Calculated properties

[PBEsol] TaAsO5 [P4/n]: static permittivity = 17.3
[BLYP+D3(BJ)] NbCsNa2O4 [I-42m, no. 121], under biaxial strain of -3% in the (001) plane: static permittivity = 5.9
[SG4] ordered MgS0.8Te0.2 [I-4m2, no. 119], +2% equibiaxial strain in (001), other strain components zero: static permittivity = 7.5
[LDA] Li4OI2 [I4/mmm, no. 139]: static permittivity = 10.9
[r2SCAN] SrSb2SnO6 [R3, no. 146] (remark: doubtful): static permittivity = 7.1
[r2SCAN+D3(BJ)] calcium indate [P21/m, no. 11]: static permittivity = 13.4
[r2SCAN] ZnCu2I4 [I-42m, no. 121], uniaxial strain ε = +2% along [100]: static permittivity = 6.6
[PBEsol] CdRb2F4 [I4/mmm, no. 139]: static permittivity = 16.7
[PBEsol] In3Na2Cl5 [C2/m, no. 12]: static permittivity = 25.1
[PBEsol] KGeO6I [P312], +1.2% uniaxial strain along [1-100]: static permittivity = 7.6
[r2SCAN] HfZnF6 [R-3, no. 148], cell parameters taken from ZnTiF6: static permittivity = 7.8
[r2SCAN] alpha-zinc pyrovanadate, +1.5% [010]/[100] shear strain: static permittivity = 9.4; vs observed: unstrained Zn2V2O7 (C2/c): static permittivity = 9.67 (polycrystal, microwave dielectric measurement)
[PBEsol] RhBa4AsBr2 [P2/m, no. 10] (remark: doubtful): static permittivity = 23.1
[PBEsol] lithium niobate-type zinc metagermanate: static permittivity = 18.9
[r2SCAN] GaAl3P2As2 [Amm2, no. 38], uniaxial strain ε = +0.8% along [100]: static permittivity = 10.5
[r2SCAN] BaB2ZrO6 [R-3]: static permittivity = 13.5; vs observed: BaB2ZrO6 (phase not stated): static permittivity = 7 (ceramic, commercial LTCC product)
[PBEsol] La2Cs2SSe3 [P3m1, no. 156], under biaxial strain of -0.75% in the (0001) plane: static permittivity = 12.6
[PBEsol] HP-bismuth oxide, under biaxial strain of +0.8% in the (10-10) plane: static permittivity = 45.9; vs observed: unstrained Bi2O3 (P21/c): static permittivity = 18.2 (298 K, at 2 MHz)
[r2SCAN+D3(BJ)] K4SeSO6 [P3m1]: static permittivity = 7.5
[PBEsol] SnCaAg2S4 [I-42m, no. 121] (remark: doubtful): static permittivity = 9.7
[r2SCAN] Na2ZnSiSe2S2 [C2]: static permittivity = 10.0
[PBEsol] W2AlCuO8 [C2/c, no. 15] (remark: doubtful): static permittivity = 19.8
[SG4] rock-salt lead telluride [Fm-3m, no. 225], uniaxial strain ε = +1.2% along [111] (remark: doubtful): static permittivity = 148.4; vs observed: unstrained PbTe (rock salt, Fm-3m): static permittivity = 414
[PBEsol] Al4Sr2Te5Se3 [P1, no. 1]: static permittivity = 11.4
[r2SCAN] Sr2KO6I [R-3, no. 148], under biaxial strain of -0.75% in the (11-20) plane: static permittivity = 9.9
[r2SCAN] 10H-silicon carbide [P3m1, no. 156], P = 8 GPa: static permittivity = 9.8; vs observed: SiC (α, P63mc) at ambient pressure: static permittivity = 9.7 (298 K, DC)
[PBEsol] γ-tellurium dioxide: static permittivity = 17.5; vs observed: TeO2 (P41212): static permittivity = 23.4 (single crystal, 298 K)
[r2SCAN] Al2SiO5 [Pnnm]: static permittivity = 7.0; vs observed: static permittivity = 8.28 (andalusite)
[PBEsol] BaHOCl [P63mc, no. 186], cell parameters taken from BaHOBr: static permittivity = 8.2
[r2SCAN+D3(BJ)-ATM] Cd3BeSe2Te2 [Fmm2, no. 42]: static permittivity = 10.3
[PBEsol] Lu4S3O4 [Amm2, no. 38]: static permittivity = 19.1
[r2SCAN] SrAg2O2 [C2/c, no. 15] (remark: doubtful): static permittivity = 25.9